First-principles data

PBE predicts that AgAlSSe (R3m) (+1.5% biaxial strain in the (0001) plane) has a cell volume per atom of 24.6 Å³ per atom. PBE+D3(BJ) predicts that Se4SnTi (P2/m) (-1% biaxial strain in the (100) plane) has a cell volume per atom of 23.1 Å³ per atom. PET-MAD-S 1.6 (machine-learned potential) gives CaIn (Pm-3m) a cell volume per atom of 28.2 Å³ per atom. PBE+U predicts that CoFe2Li3O6 (C2/m) has a cell volume per atom of 9.0 Å³ per atom. SevenNet-l3i5 (machine-learned potential) predicts that SnSi7C8 (P3m1) (-1.5% uniaxial strain along [11-20]) has a cell volume per atom of 11.1 Å³ per atom. PET-OMat-S (machine-learned potential) gives LiNbO3 (lithium niobate) (C2/m) (+1% biaxial strain in the (001) plane) a cell volume per atom of 13.4 Å³ per atom. As measured, unstrained LiNbO3 (R3c) has a volume of 10.61 Å³/atom (293 K, diffraction). MACE-MPA-0 (machine-learned potential) predicts that HTaV (Cm) (+1.5% biaxial strain in the (001) plane) has a cell volume per atom of 11.5 Å³ per atom. MACE-MPA-0 (machine-learned potential) predicts that AlSb (aluminum antimonide) (Pa-3) has a cell volume per atom of 27.8 Å³ per atom. Experimentally, AlSb (F-43m) has a volume of 28.86 Å³/atom (diffraction). r2SCAN predicts that Br2CuNa (R-3m) has a cell volume per atom of 22.3 Å³ per atom. LDA predicts that GeInSbTe4 (I-4m2) has a cell volume per atom of 29.8 Å³ per atom. PBE predicts that MnO2 (manganese dioxide) (P4_2nm) (-3% biaxial strain in the (001) plane) has a cell volume per atom of 9.1 Å³ per atom. When unstrained MnO2 (P42/mnm) is measured, the volume is 9.30 Å³/atom (diffraction). PBE gives As5Ga4In2Sb (P3m1) (-2% uniaxial strain along [11-20]) a cell volume per atom of 27.0 Å³ per atom. LDA predicts that ordered InTe0.5Se0.25S0.25 (P3m1) has a cell volume per atom of 30.5 Å³ per atom. GFN1-xTB (tight binding) gives ordered W0.5Mo0.5Se2 (P-6m2) a cell volume per atom of 19.3 Å³ per atom. PET-OMat-S (machine-learned potential) predicts that t-zirconium dioxide has a cell volume per atom of 11.6 Å³ per atom. In the lab, it shows a volume of 11.16 Å³/atom (diffraction). RPBE predicts that ordered Hf0.5Zr0.5N (P4/mmm) has a cell volume per atom of 12.1 Å³ per atom.